Simulation summary

DFT (r2SCAN) gives sodalite-type Al6Ca4O12S (space group I-43m, #217) a shear modulus of 31 GPa and a Young's modulus (Y) of 85 GPa. DFT (r2SCAN) predicts that SrBi3O7 (space group Pnma) has a crystallographic density D_x of 7.61 g/cm^3, an E_hull (compound itself excluded from the hull) of 138 meV per atom, an E_coh of 3.99 eV per atom and a density of states at the Fermi level of 0.26 per eV per atom. r2SCANh gives rhombohedral GaZnPS (space group R3m, #160) a ΔH_f of -0.76 eV per atom. DFT (r2SCAN) predicts that the (100) surface of Zr2Ni2P3 (space group C2/m) (no spin) has a work function φ of 4.71 eV. harmonic phonons (r2SCAN+U, with PBEsol+U's Born charges) predicts that monoclinic NiMgP2O7 (space group C2, #5) has a lowest optical phonon frequency at Γ from r2SCAN+U (negative if imaginary) of 96 cm^-1, a highest Γ-point phonon frequency without LO-TO splitting (r2SCAN+U) of 1145 cm^-1, a lowest phonon frequency at cell-doubling wave vectors (r2SCAN+U, negative if imaginary) of 40 cm^-1, a largest imaginary phonon frequency (r2SCAN+U, reported as negative, 0 if none) of 0 cm^-1, an upper limit of the r²SCAN+U phonon spectrum of 1234 cm^-1 and a r²SCAN+U mean phonon frequency ⟨ω⟩ of 501 cm^-1. DFT (r2SCAN) predicts that monoclinic Al2GaP3 (space group Cc, #9) has a lattice contribution to the thermal conductivity along a at 300 K (Boltzmann transport, r2SCAN functional) of 38.48 W m⁻¹ K⁻¹, a phonon thermal conductivity along b at 300 K from r²SCAN Boltzmann transport calculations of 35.44 W m⁻¹ K⁻¹, a κ_L along c at 300 K (r2SCAN-BTE) of 40.09 W m⁻¹ K⁻¹, a thermal-conductivity-weighted median phonon mean free path at 300 K from r2SCAN BTE calculations of 376.7 nm, an isotopically pure average lattice thermal conductivity at 300 K (r2SCAN, BTE) of 38.74 W m⁻¹ K⁻¹ and a 4ph scattering rate Γ_4ph normalised by the total rate for heat-carrying modes at 300 K (BTE with r2SCAN force constants) of 4.8 %. isotropic Eliashberg theory in PBEsol predicts that hexagonal Pd2Ge (space group P-62m, #189) has an isotropic Eliashberg T_c of 0.0 K. r2SCAN with independent particles and HSE06's gap, at long wavelengths gives orthorhombic ZnCu2GeTe2S2 (space group Pmn2_1, #31) an independent-particle birefringence Δn in the long-wavelength limit of 0.094 and an index of refraction n(λ → ∞) at the independent-particle level of 2.96. r2SCAN+U gives rhombohedral NiZnLa2O6 (space group R-3, #148) a static dielectric constant κ of 26.1. G0W0 with spin-orbit coupling gives tetragonal ZrPbO4 (space group I4_1/a, #88) a calculated band gap of 3.09 eV. AMSET without the carriers' screening of phonons (r2SCAN's bands fitted to HSE06's, with spin-orbit coupling) gives tetragonal GaCuSiSe4 (space group I-4, #82) a POP share of the total electron scattering rate at 600 K (pure crystal) of 91 %, a ratio of the maximum n-type power factor along the best axis to the worst-axis power factor at the same carrier concentration (AMSET, 600 K) of 1.6, a maximum n-type power factor along the best axis at 600 K (AMSET) of 9.9 μW/(cm K²), a σ (AMSET, n_e = 10¹⁹ cm⁻³, T = 600 K) of 114 S/cm and an AMSET-calculated mobility at 600 K for an electron concentration of 10¹⁹ cm⁻³ of 71 cm² V⁻¹ s⁻¹. r2SCAN, at 300 K with vibrations gives orthorhombic dibarium silicate a phonon-corrected volume V at 300 K from the r2SCAN meta-GGA of 16.25 Å3/atom. Experimentally, it has a volume of 15.84 Å³/atom (diffraction). DFT (r2SCAN) predicts that Rb2Au3Pb (space group Pmma) has a magnetization M of 0.00 Bohr magnetons per atom. Boltzmann equation in PBEsol gives rhombohedral AlZnSbTe (space group R3m, #160) (temperature: 300) a PBEsol-BTE ⟨κ_lat⟩ at 300 K of 13.97 W m⁻¹ K⁻¹, a smallest eigenvalue of κ_lat (PBEsol, phonon BTE, T = 300 K) of 13.51 W m⁻¹ K⁻¹, a lattice thermal conductivity anisotropy κ_max/κ_min at 300 K (PBEsol, BTE) of 1.05, a mean frequency-normalised phonon broadening at 300 K from Boltzmann transport with the PBEsol functional of 0.81 % and a fraction of lattice thermal conductivity due to wave-like tunneling at 300 K from the Boltzmann transport equation with PBEsol of 0.34 %. hybrid DFT (HSE06) predicts that tetragonal lithium tellurate (space group P4_122, #91) has a calculated band gap of 4.43 eV. DFT (r2SCAN) predicts that Ni2Zn3Ge (space group Fd-3m) has a transport spin polarisation P_t (negative for minority spin) of 0.00 %, a lowest intraband plasma frequency over all polarization directions of 4.77 eV, a highest Drude plasma frequency along any direction of 4.77 eV, a ρλ product of 13.6 10⁻¹⁶ Ω m², a minimum ρλ over the transport axes of 13.6 10⁻¹⁶ Ω m² and a (ρλ)_max (worst axis) of 13.6 10⁻¹⁶ Ω m². HSE06+D3 gives ZrSnO4 (space group P2/c) a calculated smallest direct band-gap energy E_g,dir of 5.61 eV, a crystallographic density D_x of 6.38 g/cm^3 and an E_hull (compound itself excluded from the hull) of 45 meV per atom. DFT (r2SCAN) predicts that orthorhombic Ac3GeSe2 (space group Immm, #71) has a ΔH_f of -1.85 eV per atom. r2SCAN, quasi-harmonic to first order predicts that orthorhombic NaGe3P3 (space group Pmc2_1, #26) has a mean linear thermal expansion coefficient at 300 K from r2SCAN of 14.3 ×10⁻⁶ K⁻¹, a Grüneisen γ (300 K, r²SCAN) of 0.77, a constant-volume thermal pressure coefficient at 300 K from the r2SCAN functional of 1.26 MPa/K, a r2SCAN lattice thermal expansion coefficient (1/a)(da/dT) at 300 K of 6.9 ×10⁻⁶ K⁻¹, a r2SCAN b-axis CTE at 300 K of 19.8 ×10⁻⁶ K⁻¹ and an α_c (300 K, r²SCAN) of 16.1 ×10⁻⁶ K⁻¹. hybrid DFT (HSE06) gives CuIn2PS2 (space group I-4m2) a magnetization M of 0.00 Bohr magnetons per atom. Boltzmann equation in PET-MAD, on a structure that the potential relaxed and DFT didn't predicts that monoclinic LiGeHAs2O8 (space group Pc, #7) (temperature: 300) has a proportion of lattice thermal conductivity due to interband phonon tunnelling at 300 K (Boltzmann transport, machine-learned interatomic potential) of 27.00 %, a τ_4ph⁻¹/τ_tot⁻¹ for heat-carrying phonons at T = 300 K (machine-learned potential, Boltzmann equation) of 15.0 %, a thermal-conductivity-weighted median phonon mean free path at 300 K from the BTE with a machine-learning interatomic potential of 20.1 nm, a BTE-calculated a-axis lattice thermal conductivity κ_L at T = 300 K using a machine learning potential (MLP) of 2.78 W m⁻¹ K⁻¹, a lattice thermal conductivity along the b axis at 300 K from the Boltzmann transport equation with a machine-learning potential of 2.55 W m⁻¹ K⁻¹ and a c-axis κ_lat at 300 K from Boltzmann transport with a machine-learned force field of 2.22 W m⁻¹ K⁻¹. DFT (r2SCAN) predicts that orthorhombic MnCd3Te4 (space group Pmm2, #25) has a volume of 34.4 Å3/atom. DFT (r2SCAN) predicts that trigonal barium nickel tantalate (space group P-3m1, #164) has a compression modulus of 154 GPa. DFT (r2SCAN) gives cubic beryllium telluride (space group F-43m, #216) (temperature: 300) a κ_L along c at 300 K (r2SCAN-BTE) of 77.62 W m⁻¹ K⁻¹.